First-principles data

Zr₂MgO₅ in Cmcm, No. 63 / GGA-PBE / theoretical lowest direct bandgap 4.476 eV
tausonite (strontium titanate), using the CaTiO₃ cell parameters / GGA-PBEsol / Voigt–Reuss–Hill shear modulus 131.0 GPa / E_VRH 327.9 GPa / second-order elastic constant C11 415.4 GPa / second-order elastic constant C12 122.6 GPa / second-order elastic constant C44 121.6 GPa; vs experiment: unstrained SrTiO3 (Pm-3m): shear modulus = 116.8 GPa, Young's modulus = 285 GPa, C11 = 318.1 GPa (single crystal, 293 K, ultrasonic), C44 = 123.6 GPa (single crystal, 293 K, ultrasonic); unstrained SrTiO3 (cubic perovskite, Pm-3m): C12 = 103 GPa (298 K)